MnP-type MnAs; GGA-PBE (remark: not the ground state); electronic density of states near the Fermi level (within about 0.2 eV): 1.013 states/eV per atom; maximum spin magnetic moment on a single atom: 2.706 Bohr magnetons; vs experimental value: MnAs (P63/mmc): ordered moment 3.3 μB (for Mn, at 4 K, by neutron diffraction)
Sr2SnNbO6 (P4/mmm); RPBE; electronic density of states near the Fermi level (within about 0.2 eV): 0.410 states/eV per atom